| Compound | Space group | System | Method | Remark | Result | measured |
|---|---|---|---|---|---|---|
| LiNbO3-type LiTaO₃ | - | under biaxial strain of +2.4% in the (0001) plane, other dimensions fixed | GLLB-SC | - | calculated lowest direct bandgap 6.147 eV | unstrained LiTaO3 (R3c): smallest direct gap 4.9 eV (298 K) |
| Cs2K3NaO2Te | P-4m2 | - | PBEsol | without LO-TO splitting | highest phonon wavenumber at q = 0 (without LO–TO splitting) 415 cm^-1 | - |
| orthorhombic MnTi₂O₄ | Imm2 | - | PBE | doubtful: it includes the strain energy of another functional's geometry | ΔHf -2.5 eV/atom | - |
| CrRu2Al | Fm-3m | on the lattice of CrFe2Al | PBEsol | - | magnetic moment per atom 0.2 μ_B/atom | - |
| WMoSe2Te2 | Pm | +2% uniaxial strain along [100], other dimensions held | TPSS | - | average DOS within approximately ±0.4 eV of the Fermi level 0.319 states/eV per atom | - |
| trigonal Nb₂TiC₃ | P-3m1 | - | PBE | - | average DOS within approximately ±0.2 eV of the Fermi level 0.342 states/eV per atom | - |
| Pb2TiSnO6 | I4/m | at 8 GPa | PBE | - | calculated lowest direct bandgap 2.344 eV | - |
| trigonal RuNi₂Co₃ | P3m1 | - | PBE | - | average DOS within approximately ±0.2 eV of the Fermi level 1.161 states/eV per atom; near-EF spin polarization -43.90 %; max. atomic spin moment ms 1.710 μB | - |
| rhombohedral TiCo₃O₆ | R3 | - | PBE | - | ρ 5.642 g/cm^3; mean nearest-neighbour distance 1.905 Å; lattice constant a 4.913 Å; c-axis length 13.55 Å; mean distance between the cobalt site and the 6 closest atoms 1.976 Å | - |
| tetragonal TiWO₅ | I4mm | - | PBE | - | calculated VBM–CBM gap 0.7 eV | - |
| monoclinic Al₂PAs | Cm | - | r2SCAN | - | lattice constant a 17.17 Å; lattice parameter b 3.941 Å; c-axis length 7.886 Å; ρ 3.067 g/cm^3; mean nearest-neighbour distance 2.399 Å; interaxial angle β in the conventional cell 103.3 degrees | - |
| GeIn2S2Te2 | I-4m2 | - | vdW-DF-cx | - | average DOS within approximately ±0.2 eV of the Fermi level 0.331 states/eV per atom | - |
| B2 CoFe | Pm-3m | - | EAM (force field) | - | bulk modulus K 188 GPa | bulk modulus 188 GPa (300 K) |
| Ga4AlP2Sb3 | R3m | - | PET-OMat-S (machine-learned potential) | - | elastic stiffness coefficient c44 28.56 GPa; Voigt-Reuss-Hill Poisson ratio ν_VRH 0.252; estimated Vickers hardness (empirical correlation) 4.737 GPa; longitudinal acoustic velocity (polycrystalline average) 4.525 km s⁻¹; S-wave velocity of the polycrystalline material 2.605 km s⁻¹; Debye temperature (elastic) 289.5 K | - |
| tetragonal PbSrTa₂O₆ | P4/mmm | - | PBE | - | cell volume per atom 14 Å3/atom | - |
| perovskite NaMgF₃ | Pnma | under biaxial strain of +0.75% in the (001) plane | PBEsol | - | cell volume per atom 11 Å3/atom | unstrained NaMgF3 (Pnma): volume 11.21 Å³/atom (200 K, diffraction) |
| trigonal TiSnS₃Se | P3m1 | - | LDA | - | cell volume per atom 20 Å3/atom | - |
| rhombohedral TiMo₂Si₂C₅ | R3m | - | MS2 | - | cell volume per atom 12 Å3/atom | - |
| trigonal MgBe₂N₂ | P-3m1 | - | CHGNet 0.3.0 (machine-learned potential) | - | elastic stiffness coefficient c44 95.81 GPa; Voigt-Reuss-Hill Poisson ratio ν_VRH 0.271; longitudinal acoustic velocity (polycrystalline average) 10.07 km s⁻¹; S-wave velocity of the polycrystalline material 5.644 km s⁻¹; Debye temperature (elastic) 945.5 K | - |
| tetragonal Zr₄Cr₄Si₅P₂ | I4/mmm | - | PBE | - | cell volume per atom 15 Å3/atom | - |
| trigonal Ge₃SnI₈ | P3m1 | - | LDA | doubtful: it includes the strain energy of another functional's geometry | ΔHf -0.7 eV/atom | - |
| hexagonal Sc₂Ni₂N₃Cl₃ | P-6m2 | - | PW91 | doubtful | average DOS within approximately ±0.2 eV of the Fermi level 0.354 states/eV per atom; near-EF spin polarization 10.40 % | - |
| monoclinic BiSbI | Cm | - | PBE+D3(BJ) | - | cell volume per atom 35 Å3/atom | - |
| monoclinic YScTa₂O₈ | P2 | -1.5% [100] uniaxial strain | LDA | - | cell volume per atom 12 Å3/atom | - |